chalcopyrite AgFeSe2 by r2SCAN0 -> theoretical smallest direct band-gap energy Eg,dir 2.85 eV
B1 LuN by BEEF-vdW -> theoretical smallest direct band-gap energy Eg,dir 0.76 eV [experimental value: smallest direct gap = 1.6 eV (optical interband edge)]
w-InN by r2SCAN0 -> theoretical smallest direct band-gap energy Eg,dir 1.57 eV [experimental value: band gap = 0.7 eV (photoluminescence)]
cerussite (PbCO3) (Pnma) by r2SCAN meta-GGA -> theoretical smallest direct band-gap energy Eg,dir 3.90 eV [experimental value: band gap = 4.4 eV]